Calculated properties

With HSE06, we obtain for tetragonal MnPd₅S in No. 123 a HSE06 BTE mean free path Λ50 at 50% thermal conductivity accumulation at 300 K of 6.6 nm and a 4ph share of the total scattering rate of heat-carrying phonons at 300 K (HSE06 phonon BTE) of 9.3 %.
Calculations on trigonal CaPtTeO₆ in No. 149 with r²SCAN yield a κL along a at 300 K (BTE, r2SCAN) of 18.90 W m-1 K-1, a b-axis κl at T = 300 K obtained by solving the BTE with the r²SCAN functional of 18.90 W m-1 K-1, a c-axis κ_lat at 300 K from first-principles Boltzmann transport (r²SCAN) of 5.35 W m-1 K-1, a phonon mean free path at 50% cumulative lattice thermal conductivity at 300 K (BTE, r2SCAN) of 46.7 nm, a lattice contribution to the thermal conductivity at 300 K (directional average, single isotope per element, r2SCAN + BTE) of 14.62 W m-1 K-1 and a four-phonon scattering fraction for heat-carrying modes at 300 K from the Boltzmann transport equation with r2SCAN of 3.8 %.
Calculations on the (110) facet of tetragonal Y₅MgTe₄ in No. 87 with r2SCAN+rVV10 yield a specific surface energy of 0.8 J/m^2.
With r2SCAN+rVV10, we obtain for Cd2ZnSe3 in Cc a κL along a at 300 K (BTE, r2SCAN) of 4.44 W m-1 K-1, a b-axis κl at T = 300 K obtained by solving the BTE with the r²SCAN functional of 3.92 W m-1 K-1, a c-axis κ_lat at 300 K from first-principles Boltzmann transport (r²SCAN) of 4.02 W m-1 K-1, a phonon mean free path at 50% cumulative lattice thermal conductivity at 300 K (BTE, r2SCAN) of 136.1 nm, a lattice contribution to the thermal conductivity at 300 K (directional average, single isotope per element, r2SCAN + BTE) of 4.17 W m-1 K-1 and a four-phonon scattering fraction for heat-carrying modes at 300 K from the Boltzmann transport equation with r2SCAN of 21.1 %. When Cd2ZnSe3 (alloy, P63mc) is measured, the thermal conductivity is 2.449 W/(m K) (295 K, photopyroelectric diffusivity and effusivity).
With r2SCAN+rVV10, we obtain for the (130) facet of orthorhombic Ag₂Te₃ in No. 43 an electron work function of 4.9 eV.
Calculations on the (01-15) surface of Al2Ti5N3 in R-3m with r²SCAN yield a specific surface energy of 2.0 J/m^2.
Calculations on orthorhombic Ni₅Zn₂Sn in No. 65 (spin-orbit: if heavy) with Ziman's formula (on r2SCAN's electron-phonon coupling, with PBEsol's spin-orbit correction) yield a relative increase in electron-phonon resistivity with temperature at 300 K in r²SCAN (spin-orbit correction included, if any) of 0.360 % per K.
Calculations on the (0001) facet of rhombohedral TlYSe₂ in No. 166 with r2SCAN+rVV10 yield a VBM depth below vacuum of 4.2 eV.
Calculations on Aurivillius-phase CaBi₂Ta₂O₉ in No. 36 with HSE06 yield a computed VBM–CBM gap of 4.2 eV.
With HSE06, with r2SCAN's spin-orbit correction, we obtain for orthorhombic YAlO₃ in No. 62 a computed band gap energy Eg of the photodiode material of 7.42 eV.
With r2SCAN+rVV10, we obtain for NaBiSe2 in R-3m a shear elastic modulus of 25 GPa and an elastic modulus (E) of 63 GPa.
With r2SCAN+rVV10, we obtain for orthorhombic BaCd in No. 63 a net magnetic moment μ of 0.0 μ_B/atom.